1. m-LaVO4: HSE06 calculated smallest direct band-gap energy Eg,dir 5.25 eV
2. Ba4Ir3O12 (space group R-3m): HSE06 calculated bandgap energy 1.26 eV
3. CuPt-ordered In2SbAs (space group R3m): r²SCAN+rVV10 elongation ratio of the Wulff shape 1.05, flatness of the crystal's equilibrium form 1, largest {hkl} Wulff area fraction 46 %, weighted surface energy γ̄ (Wulff shape) 0.59 J/m², 5 nm particle formation energy -0.105 eV per atom, equilibrium morphology sphericity 0.93
4. Hg4Ge23 (space group Pm-3n): HSE06 calculated smallest direct band-gap energy Eg,dir 1.04 eV, calculated Eg^SOC 0.75 eV
5. W2Be3Si (space group P63/mmc): r2SCAN ΔEf -0.29 eV per atom
6. Ir3In6Te (space group Fmm2), (001)-oriented surface: r2SCAN surface energy γ 1.09 J/m²
7. FeAlN2 (space group I-42d): r2SCAN shear modulus of elasticity 91 GPa, elastic modulus 235 GPa
8. TiAu12 (space group Im-3): r2SCAN mass density 17.30 g/cc, energy above the convex hull of competing phases 39 meV/atom, cohesive energy per atom 3.57 eV per atom, DOS at the Fermi level 0.49 per eV per atom
9. Na3BN2 (space group P21/c): r2SCAN K0 51 GPa
10. BaB2O4 (space group Aea2), (010) surface: r²SCAN+rVV10 ionization energy 5.76 eV
11. TaSeS (space group C2): r²SCAN+rVV10 site magnetic moment (max.) 0.33 Bohr magnetons, magnetic polarization J 0.00 T, absolute spin polarisation at the Fermi level 0.00 %, magnetic energy difference ΔE = E_other − EFM (lowest-energy other order) -10 meV per magnetic atom
12. rhombohedral perovskite BiAlO3, interstitial Cl (Cl_i): the study of a defect (r²SCAN, against HSE06's band edges) defect formation enthalpy at mid-gap EF under the growth conditions most favourable to the defect 7.66 eV, formation energy of interstitial Cl at mid-gap, referenced to elemental Cl 5.91 eV
13. melilite-type Sr2MgSi2O7: a hybrid's calculation of manganese's light (HSE06 ΔSCF on r²SCAN+U's structure, scaled to measurement) luminescence energy of divalent manganese 2.32 eV
14. Zr3O (space group R-3c): r2SCAN mass density 6.68 g/cc, energy above the convex hull of competing phases -13 meV/atom, cohesive energy per atom 6.50 eV per atom, DOS at the Fermi level 0.34 per eV per atom
15. Ta7Sb2O (space group I4/mmm): r2SCAN shear modulus of elasticity 32 GPa, elastic modulus 85 GPa
16. NbIr (space group P4/mmm), (100) surface: PBEsol surface energy γ 3.04 J/m²
17. Sc2Ti3CN4 (space group Cmcm): r2SCAN shear modulus of elasticity 195 GPa, elastic modulus 464 GPa
18. Sr2La4Ni7Ru5 (space group C2/m), (11-1)-oriented surface, spin polarisation off: r2SCAN surface energy γ 1.09 J/m²
19. Cd8SnSi3O16 (space group C222), wavelength: 365, thickness: 1000, diameter: 30, bias: 2, gap: HSE06, bands: semilocal: HSE06, with r²SCAN's spin-orbit correction calculated photodiode band gap 2.75 eV
20. Tl12Ru12O41 (space group Imm2): r2SCAN K0 162 GPa
21. LiCo6Ni4 (space group P-3m1): r2SCAN ΔEf 0.02 eV per atom
22. Co5Ir2Pd8 (space group I4/m), (001) surface, slab: large: r2SCAN r2SCAN Ead(H2O) -0.41 eV
23. Na3SeF (space group P4/mbm): r2SCAN ΔEf -1.94 eV per atom
24. HfHg (space group P4/nmm), (001)-oriented surface, slab: large: r2SCAN meta-GGA (r2SCAN) adsorption energy for *O 0.49 eV